Computed values

lutetium gold germanide (LuAuGe) (P63mc) | DFT (PBEsol) | V/N: 19.5 Å^3/atom [experiment: volume = 19.68 Å³/atom (diffraction)]
CdCl2-type CdBr2 (R-3m), +4.5% uniaxial strain along [11-20] | DFT-LDA | V/N: 27.4 Å^3/atom